[DFT-PBE] hexagonal Ca2Ag2CTe (space group P-6m2, #187): heat of formation = 0.1 eV per atom
[PET-OMat-S (machine-learned potential)] Ag5In4Sn (space group Cm) (remark: doubtful: it relaxed to a cell whose proportions differ from the given one's by over 8%; without LO-TO splitting): highest Γ-point phonon frequency = 145 cm⁻¹
[DFT-r2SCAN] tetragonal Lu2AsN2 (space group I4/mmm, #139), at 2 GPa: V/N = 16 Å^3/atom
[PBE0] orthorhombic BaSrZrTiO6 (space group Pmmm, #47): calculated band-gap energy = 4.5 eV
[GLLB-SC] monoclinic Hg2ZnTe3 (space group C2, #5), -1% equibiaxial strain in (001) (remark: doubtful): hole effective mass mh* harmonically averaged over directions = 0.547 m0
[DFT (LDA)] trigonal PtCu (space group P3m1, #156), +2.25% equibiaxial strain in (0001): density of states within about 0.2 eV of the Fermi energy = 0.602 states/eV per atom, strain energy = 16.93 meV/atom, direction-averaged in-plane stress σip (positive for tension) = 8.667 GPa
[DFT-r2SCAN] NbHfO4 (space group Cmmm), at 8 GPa: density of states within about 0.2 eV of the Fermi energy = 0.414 states/eV per atom
[DFT (LDA)] monoclinic IrPt2NiSi4 (space group Pm, #6), -3% equibiaxial strain in (100): V/N = 13 Å^3/atom
[DFT-r2SCAN] FeV3O7 (space group R-3): magnetic moment = 0.1 Bohr magnetons per atom
[PET-OMAD-S (machine-learned potential)] orthorhombic tridymite (SiO2) (space group C2221), -4.5% uniaxial strain along [010]: V/N = 15 Å^3/atom; vs expt.: unstrained SiO2 (C2221): volume 15.08 Å³/atom (diffraction)
[vdW-DF-cx] wurtzite boron nitride, -1% strain applied along the [0001] axis: V/N = 6 Å^3/atom; vs expt.: unstrained BN (F-43m): volume 5.91 Å³/atom (diffraction)
[DFT-PBEsol] tetragonal CuZnCr4O8 (space group I-4m2, #119), +1.2% equibiaxial strain in (100) (remark: doubtful): (100) out-of-plane strain = -1.117 %
[WC] trigonal GaAlN2 (space group P3m1, #156): calculated Eg (direct) = 2.453 eV
[DFT-PBEsol] Ca3Ag3AsP2 (space group P-62c): V/N = 20 Å^3/atom
[DFT-PBEsol] trigonal ScGa3Al2P6 (space group P3m1, #156): heat of formation = -0.5 eV per atom
[DFT-PBE] LaLuSc2O6 (space group Pm) (remark: doubtful): hole effective mass mh* harmonically averaged over directions = 1.399 m0
[GFN1-xTB (tight binding)] monoclinic Ga3AlO6 (space group Cm, #8), +3% equibiaxial strain in (001), other strain components zero: strain energy = 16.98 meV/atom, direction-averaged in-plane stress σip (positive for tension) = 7.703 GPa
[DFT-HSE06] monoclinic GeSiN2O (space group Cm, #8), -2.25% equibiaxial strain in (100), other strain components zero: calculated Eg (direct) = 6.064 eV
[DFT-PBE] Co3Pd5Ni2 (space group P3m1), at 2.5 GPa: a-axis lattice constant = 2.674 Å, lattice parameter c = 21.27 Å, density = 10.41 g/cm^3, mean nearest-neighbour (NN) spacing = 2.546 Å, distance from palladium to the closest atom in its first coordination shell = 2.593 Å, maximum first-shell Pd–neighbour separation r_max = 2.839 Å
[SevenNet-0 (machine-learned potential)] TiNbMoN3 (space group P3m1) (remark: without LO-TO splitting): highest Γ-point phonon frequency = 569 cm⁻¹
[MEAM (force field)] rhombohedral Fe2Co2Ni (space group R3m, #160): V/N = 11 Å^3/atom
[WC] 3C-elemental silver, at 6 GPa: density of states within about 0.2 eV of the Fermi energy = 0.255 states/eV per atom, avg. Fermi velocity vF = 14.41 10⁵ m/s
[DFT-PBEsol] rhombohedral Al2Sc3N5 (space group R-3m, #166): V/N = 10 Å^3/atom
[vdW-DF-cx] WMoCo2Al4 (space group Pmm2), -0.5% biaxial strain in the (001) plane (remark: not the ground state): density of states within about 0.2 eV of the Fermi energy = 0.813 states/eV per atom, spin polarization near EF = 4.56 %, maximum local spin moment = 0.495 Bohr magnetons
[DFT-r2SCAN] rock-salt HfC (space group Fm-3m): V/N = 13 Å^3/atom
[r2SCAN+D3(BJ)] wurtzite InAs (space group P63mc): elastic stiffness c33 = 118.2 GPa, elastic stiffness c44 = 23.29 GPa, VRH Poisson's ratio = 0.293, empirically predicted hardness HV = 4.314 GPa, speed of sound (longitudinal, polycrystalline) = 4.169 km s⁻¹, transverse wave speed cT in a polycrystalline solid = 2.256 km s⁻¹; vs expt.: InAs (F-43m): Poisson's ratio 0.3, longitudinal speed of sound 4.2 km/s, transverse speed of sound 2.35 km/s; InAs (sphalerite, F-43m): microindentation hardness 330 kgf/mm²
[rigid-ion Morse (force field)] tetragonal lithium calcium germanate (Li2CaGeO4) (space group I-42m, #121), -1% equibiaxial strain in (001): strain energy = 1.377 meV/atom, direction-averaged in-plane stress σip (positive for tension) = -1.975 GPa
[DFT-r2SCAN] orthorhombic Nb2MoRu3Si3 (space group Amm2, #38): V/N = 14 Å^3/atom
[DFT-PBE] tetragonal MgLa2O4 (space group I4/mmm, #139), +0.8% equibiaxial strain in (001): calculated band-gap energy = 2.6 eV
[rev-vdW-DF2] rhombohedral GeSi6C7 (space group R3m, #160), at 1.5 GPa: a-axis lattice constant = 2.832 Å, lattice parameter c = 66.49 Å, density = 3.507 g/cm^3, mean nearest-neighbour (NN) spacing = 1.784 Å, distance from silicon to the closest atom in its first coordination shell = 1.789 Å, maximum first-shell Si–neighbour separation r_max = 2.380 Å
[MACE-MPA-0 (machine-learned potential)] orthorhombic W2MoN3 (space group Amm2, #38), -3% equibiaxial strain in (010): V/N = 10 Å^3/atom
[DFT-PBE] trigonal AgGaOS (space group P3m1, #156), at 2.5 GPa (remark: doubtful): avg. Fermi velocity vF = 2.756 10⁵ m/s